At the PBE0@PBE level, a sheet of SnSSe (space group P63mc) (4 ML) shows a calculated band gap of 1.6 eV. Measurements on SnSSe (alloy, P-3m1) find a band gap of 1.59 eV (nanostructure, diffuse reflectance).

At the BLYP level, the (100) Rh5Pt2 surface (space group I4/mmm) (t_film = 4.0 Å) shows a calculated band gap of 0.0 eV.